First-principles data

r²SCAN run on CaS2 (Cmcm) finished: average volume per atom = 24.6 Å^3/atom
GGA-PBEsol run on MgGeP2 (P-4m2, No. 115) finished: average volume per atom = 21.8 Å^3/atom
MS-B86bl run on wurtzite BP finished: average volume per atom = 11.8 Å^3/atom [measured: BP (F-43m): volume = 11.68 Å³/atom (diffraction)]
r²SCAN run on B5P2As2Sb (Imm2, No. 44) finished: average volume per atom = 13.6 Å^3/atom
GGA-PBEsol run on AlTiO3 (R-3, No. 148) finished: average volume per atom = 9.5 Å^3/atom
r²SCAN run on TaLa2NaO6 (R3, No. 146) finished: average volume per atom = 14.1 Å^3/atom
r²SCAN run on CoCaAgH6 (F-43m, No. 216) finished: average volume per atom = 8.7 Å^3/atom
GGA-PBEsol run on SnMo5 (P2/m, No. 10) finished: average volume per atom = 16.0 Å^3/atom
rVV10 run on Ga3In3SSe5 (Cm, No. 8), +1% biaxial strain parallel to (001) finished: average volume per atom = 28.1 Å^3/atom
HSE run on Ti2S (P6_3/mmc, No. 194) finished: average volume per atom = 15.7 Å^3/atom [measured: Ti2S (Pnnm): volume = 14.72 Å³/atom (diffraction)]
rVV10 run on Ru2CaGeAs (I4mm, No. 107), -0.5% biaxial strain parallel to (100) finished: average volume per atom = 18.7 Å^3/atom
PET-OMat-S+D3(BJ) (machine-learned potential) run on LiKSe (P4/nmm, No. 129), pressure: 4.5 GPa finished: average volume per atom = 20.6 Å^3/atom [measured: LiKSe (P4/nmm) at ambient pressure: volume = 24.62 Å³/atom (diffraction)]
GGA-PBEsol run on Ba2BiO6 (Fm-3m) finished: average volume per atom = 15.8 Å^3/atom
PET-MAD-S 1.6+D3(BJ) (machine-learned potential) run on cubic PbCsF3 (Pm-3m, No. 221) finished: average volume per atom = 22.3 Å^3/atom [measured: volume = 21.77 Å³/atom (diffraction)]
SevenNet-l3i5 (machine-learned potential) run on LuNaRb2F6 (I4/m, No. 87) finished: average volume per atom = 17.6 Å^3/atom
rVV10 run on HfSTe (P6_3mc, No. 186) finished: average volume per atom = 27.2 Å^3/atom
r2SCAN-L run on CuAl2 (Cmmm) finished: average volume per atom = 14.2 Å^3/atom [measured: CuAl2 (I4/mcm): volume = 14.96 Å³/atom (diffraction)]
BKS (force field) run on low cristobalite (SiO2), +2% biaxial strain parallel to (100) finished: average volume per atom = 13.7 Å^3/atom [measured: unstrained SiO2 (P41212): volume = 14.40 Å³/atom (338 K, diffraction)]
r²SCAN run on SnCu4Ag (F-43m, No. 216) finished: average volume per atom = 14.2 Å^3/atom
r2SCAN+SOC run on ordered PbSi0.5Ge1.5 (Cm, No. 8) finished: average volume per atom = 27.7 Å^3/atom
SevenNet-0 (machine-learned potential) run on Mo2Hf2CN3 (P4/mmm, No. 123) finished: average volume per atom = 11.0 Å^3/atom
r²SCAN run on ordered HgSi0.25Ge0.75 (Pmm2, No. 25) finished: average volume per atom = 27.0 Å^3/atom
PET-OMAD-S (machine-learned potential) run on AlIn2BAs4 (Amm2, No. 38), pressure: 2 GPa finished: average volume per atom = 22.2 Å^3/atom
GGA-PBEsol run on SrRa3S4 (Cmmm, No. 65) finished: average volume per atom = 32.7 Å^3/atom
PET-MAD-S 1.6 (machine-learned potential) run on reidite (ZrSiO4), pressure: 5 GPa finished: average volume per atom = 9.6 Å^3/atom [measured: ZrSiO4 (I41/a) at ambient pressure: volume = 9.81 Å³/atom (diffraction)]
GGA-PBEsol run on MgCu2GeTe4 (I-42m) finished: average volume per atom = 27.8 Å^3/atom
PET-OMat-S (machine-learned potential) run on SrAgBi (P63mc) finished: average volume per atom = 30.3 Å^3/atom [measured: SrAgBi (P63/mmc): volume = 29.10 Å³/atom (diffraction)]
SevenNet-0+D3(BJ) (machine-learned potential) run on Li2GeF6 (P-31m, No. 162) finished: average volume per atom = 9.9 Å^3/atom [measured: Li2GeF6 (P321): volume = 10.48 Å³/atom (diffraction)]
rSCAN run on AlB2-type VB2 (P6/mmm, No. 191) finished: average volume per atom = 7.8 Å^3/atom [measured: volume = 7.82 Å³/atom (diffraction)]
r²SCAN run on Ru3Sb2 (P-3m1, No. 164) finished: average volume per atom = 17.8 Å^3/atom
rVV10 run on AsP (P-3m1, No. 164), pressure: 4 GPa finished: average volume per atom = 20.9 Å^3/atom
PET-OMat-S (machine-learned potential) run on K4SSe (P4/mmm) finished: average volume per atom = 36.8 Å^3/atom